Calculated properties

DFT-PBEsol run on Ti₂Au (I4/mmm) (remark: without LO-TO splitting) finished: highest-frequency Γ mode without LO–TO splitting = 307 cm^-1
WC run on Au₃VSe₄ (P4̄3m), +1.5% biaxial strain parallel to (110) finished: cell volume per atom = 27.2 Å³ per atom
DFT (LDA) run on Pb6SnSe7 (R-3m) (remark: doubtful: it includes the strain energy of another functional's geometry) finished: enthalpy of formation = -0.52 eV atom⁻¹
DFT-HSE06 run on Sr₂MgP₂ (Cmc2₁) finished: calculated bandgap energy = 1.99 eV
MS-PBEl run on Ta₂NbSi (Ama2) (remark: doubtful: it includes the strain energy of another functional's geometry) finished: enthalpy of formation = -0.28 eV atom⁻¹
r2SCAN+rVV10 run on VNi₅ (C2/m), +1% uniaxial strain parallel to [001] finished: density of states within about 0.2 eV of the Fermi energy = 0.984 states/eV per atom, strain energy = 0.824 meV atom⁻¹, σ (uniaxial, tension positive) = 2.461 GPa
PET-OMat-S (machine-learned potential) run on Ti₃Mo₂Zn (P4/mmm) finished: cell volume per atom = 15.9 Å³ per atom
OFR2 run on SrCaGe (F4̄3m) finished: cell volume per atom = 33.2 Å³ per atom [measured: SrCaGe (Pnma): volume = 30.77 Å³/atom (diffraction)]
DFT-r2SCAN run on magnetite (Fe3O4) (Fd-3m), +1.5% uniaxial strain along [001] finished: ρ_calc = 5.078 g/cc, average distance from each atom to its closest neighbor = 1.963 angstrom, minimum first-shell distance around Fe = 1.925 angstrom, d_max from Fe to its first coordination shell = 2.076 angstrom, mean transverse normal strain = -0.553 % [measured: unstrained Fe3O4 (inverse spinel, Fd-3m): density = 5.197 g/cm³]
DFT-HSE06 run on ordered FeSn₀.₅Ge₀.₅ (Immm) (remark: doubtful: it relaxed to a cell whose proportions differ from the given one's by over 8%) finished: cell volume per atom = 13.1 Å³ per atom
DFT-r2SCAN run on BaSr₃AsSe₂I (Pm) finished: harmonic mean of the directional hole effective masses = 0.534 mₑ, highest Γ-point phonon frequency of the simulation cell = 158.9 cm^-1, mixing energy relative to Ba₄AsSe₂I and Sr₄AsSe₂I in the P2/m structure = 8.245 meV atom⁻¹
DFT-HSE06 run on Pb₂HgSnSe₄ (P2/m) finished: cell volume per atom = 27.3 Å³ per atom
DFT-PBEsol run on BaSrCa₂Li (P4/mmm) finished: cell volume per atom = 45.2 Å³ per atom
optPBE-vdW run on Ga3Al3P2Sb4 (P3m1) finished: enthalpy of formation = -0.24 eV atom⁻¹
PET-OMAD-S (machine-learned potential) run on ordered In₀.₄Ga₀.₆As₀.₈Sb₀.₂ (R3m) finished: cell volume per atom = 26.0 Å³ per atom
DD-PBE0 run on cubic zinc(II) sulfide, +1% biaxial strain parallel to (110) finished: calculated minimum direct band gap = 3.261 eV [measured: unstrained ZnS (sphalerite, F-43m): band gap = 3.6 eV]